DFT results

r²SCAN+rVV10 run on NaC2N3 in Pnma, No. 62 finished: V/N = 13.6 A^3/atom [experimental value: NaC2N3 (P21/c): volume 12.49 Å³/atom (295 K, diffraction)]